Calculated properties

We ran HSE on WO₂Br₂ (tungsten(VI) dioxydibromide) [Cc] and found that its calculated energy band gap is 2.07 eV.
We ran r²SCAN on GeCN₂ [P2/c] and found that its ε_elec from r2SCAN is 4.35.
We ran r²SCAN on ReO3-type calcium zirconium hexafluoride and found that its average volume per atom is 19.4 A^3/atom.
When LiAu3 [Pm-3m] is calculated with r2SCAN with the coupling to phonons, the γ (r2SCAN) is 3.75 mJ/(mol K²).
When TiBF [P-3m1] is calculated with r2SCAN+rVV10, the hyperbolic window width ΔE is 0.73 eV, the chroma in the L*a*b* color space is 8, the L* value is 67, the CIELAB red–green component is -4, the color coordinate b* is -6 and the minimum plasma energy over polarizations is 0.06 eV.
We ran r²SCAN on KSnO2F [P4/mmm] and found that its magnetization M is 0.00 μB/atom.
We ran optB86b-vdW on Bi₂Li₄Te [Fmmm] and found that its average volume per atom is 25.2 A^3/atom.
We ran r2SCAN+rVV10 on KAsS₂ [Cc] and found that its bulk modulus B is 12 GPa.
We ran r2SCAN+rVV10 on Ga₂PtTe₄ [I4/m] and found that its magnetization M is 0.00 μB/atom.
We ran r²SCAN on Pd₂YCa [Fm-3m] and found that its crystallographic density Dx is 6.67 g/cc, its signed distance to the hull of all other phases (positive above) is 24 meV/atom, its cohesive energy per atom is 4.38 eV/atom and its density of states at the Fermi energy is 0.49 per eV per atom.
We ran DD-r2SCANH with spin-orbit coupling on WBa₂O₅ [P4mm] and found that its bandgap difference (lowest direct − fundamental, DD-r2SCANH) is 0.15 eV.
When NaScSn [P4/nmm] is calculated with r2SCAN, averaged at 300 K, the avg. mh* is 1.80 m0.
When α-TiO [C2/m] is calculated with r2SCAN+rVV10, the formation enthalpy is -2.81 eV/atom. In experiments on it, the formation enthalpy is -542.6 kJ/mol, or -2.812 eV/atom (298 K, Kubaschewski thermochemical tables).
We ran r²SCAN on Cs3LaCl6 [Fm-3m] and found that its ε∞ is 2.37.
We ran GGA-PBEsol on VCaNaO₄ [Cmcm] and found that its magnetization M is 0.00 μB/atom.
When HgNi [Pm-3m] (compare: mixture) is calculated with LDA against the same mixture, the energy above the competing phase assemblage in the local-density approximation is 124 meV/atom.
When BaPtSb [P-6m2] is calculated with phonons alone in PBEsol, at 300 K, the electron mean free path at 300 K is 3.4 nm.
When ThGa2 [I41/amd] is calculated with r²SCAN, the magnetization M is 0.00 μB/atom.
When NiY₆I₁₀ [P-1] is calculated with r2SCAN+rVV10, the maximum eigenvalue of the hole effective-mass tensor is 7.65 m0, the vertical energy spacing from the valence band edge to the next band below is 0.25 eV, the minimum energy separation to the next conduction band for states near the CBM is 0.05 eV, the smallest separation ΔE_min to the next band for near-edge hole states is 0.07 eV, the absolute CBM offset between spin channels is 0.00 eV and the depth of the highest opposite-spin valence state below the valence band maximum is 0.00 eV.
We ran r2SCAN+rVV10 on AgTlSe [Pnma] and found that its magnetization M is 0.00 μB/atom.
We ran HSE on K2Zn2O(SO4)2 [I4] and found that its calculated energy band gap is 3.98 eV.
We ran r2SCAN+rVV10 on AlInSi₂Te₆ [R3] and found that its crystallographic density Dx is 5.31 g/cc, its signed distance to the hull of all other phases (positive above) is 1 meV/atom and its cohesive energy per atom is 3.42 eV/atom.
We ran HSE on Sn₂InI₄Cl [I4/mcm] and found that its calculated Eg^dir is 2.61 eV.
We ran r²SCAN on CuReO3F2 [P21/m] and found that its magnetization M is 0.00 μB/atom.
When Hg₂CaB₆O₁₂ [C2] is calculated with HSE (remark: without LO-TO splitting), the highest phonon wavenumber at q = 0 (without LO–TO splitting) is 1600 cm^-1.
We ran GGA-PBEsol on K₄Li₃Be₃BF₁₆ [R3c] and found that its crystallographic density Dx is 2.08 g/cc.
We ran r²SCAN on GaGeP [Pmn2₁] and found that its formation enthalpy is -0.32 eV/atom.
When Sn₃Sr [R3m] is calculated with r²SCAN, the formation enthalpy is -0.39 eV/atom.
We ran r²SCAN on Ca₄HF₈ [R-3m] and found that its average volume per atom is 12.6 A^3/atom.
We ran phonons alone in PBEsol, at 300 K on Ti2InC [P63/mmc] and found that its electron mean free path at 300 K is 18.9 nm.
When RbSnBr₃ (rubidium tin tribromide) [Pmc2₁] is calculated with r2SCAN+rVV10, the electron effective mass m* is 0.24 m0.
We ran r²SCAN on TiAlKO₄ [P6₃] and found that its crystallographic density Dx is 2.61 g/cc, its signed distance to the hull of all other phases (positive above) is 13 meV/atom and its cohesive energy per atom is 5.98 eV/atom.